## BaSmPt$_4$ (space group No. 216)
r²SCAN results
volume: 20.3 Å³/atom

## TaW$_3$Se$_8$ (space group No. 187), +1.6% isotropic strain within the (0001) plane
GFN1-xTB (tight binding) results
volume: 19.2 Å³/atom

## Hf$_3$Pt (space group No. 223)
r²SCAN results
volume: 19.3 Å³/atom

## MgPt$_5$P (space group No. 123)
MS-B86bl results
volume: 15.0 Å³/atom

## IrCo5Ag2 (space group Amm2)
PBEsol results
volume: 12.6 Å³/atom

## AlGaSSe2 (space group P43)
HSE06 results
volume: 27.7 Å³/atom

## Y2BiTe (space group P4/mmm)
r²SCAN results
volume: 30.4 Å³/atom

## indium gallium zinc oxide (space group No. 160), +0.5% isotropic strain within the (10$\bar{1}$0) plane
r²SCAN results
volume: 11.8 Å³/atom

## Ba6SiGeO2 (space group I-42m), +3% uniaxial strain along [110]
r²SCAN results
volume: 31.3 Å³/atom

## CdGe$_3$Zn$_2$O$_6$ (space group No. 35)
r2SCAN+rVV10 results
volume: 14.3 Å³/atom

## MoO3 (space group Cmcm), -1.6% biaxial strain in the (100) plane
rev-vdW-DF2 results
volume: 12.3 Å³/atom
measured: unstrained MoO3 (Pnma): volume 12.68 Å³/atom (293 K, diffraction)

## ZrTi$_3$O$_8$ (space group No. 6), [010] axis strained uniaxially by +2.4%
PET-MAD-S 1.6 (machine-learned potential) results
volume: 12.3 Å³/atom

## C$_{36}$H$_{30}$Se$_6$ (space group No. 2)
HSE06+D3 results
volume: 11.5 Å³/atom

## SiGe (space group P-6m2), +0.75% biaxial strain in the (10-10) plane
r²SCAN results
volume: 21.5 Å³/atom

## GaAl$_7$P$_2$As$_6$ (space group No. 6)
PBEsol results
volume: 22.2 Å³/atom

## ZrNiBi (space group No. 63)
r2SCAN+D3(BJ) results
volume: 21.6 Å³/atom

## yttrium monoaluminate (space group No. 167)
r²SCAN results
volume: 10.1 Å³/atom
measured: YAlO3 (P63/mmc): volume 12.34 Å³/atom (diffraction)

## Pb$_2$Sn$_2$HgS$_5$ (space group No. 8), +1.5% isotropic strain within the (001) plane
PBEsol results
volume: 24.9 Å³/atom

## GeOTe (space group P21/m)
rev-vdW-DF2 results
volume: 21.9 Å³/atom

## Rb$_2$KNb$_3$O$_9$ (space group No. 156), at a pressure of 6 GPa
r²SCAN results
volume: 12.9 Å³/atom

## tellurium(IV) oxide (space group No. 5)
r2SCAN+D3(BJ) results
volume: 15.1 Å³/atom
measured: TeO2 (P41212): volume 14.66 Å³/atom (diffraction)

## Ta$_2$WVTe$_8$ (space group No. 156), -0.8% isotropic strain within the (0001) plane
rev-vdW-DF2 results
volume: 25.8 Å³/atom

## Pb$_2$Cd$_4$Se$_3$Te$_3$ (space group No. 8), at a pressure of 1.5 GPa
SevenNet-l3i5 (machine-learned potential) results
volume: 32.5 Å³/atom

## CrPd$_5$As (space group No. 123)
PET-OMat-S (machine-learned potential) results
remark: not the ground state
volume: 15.9 Å³/atom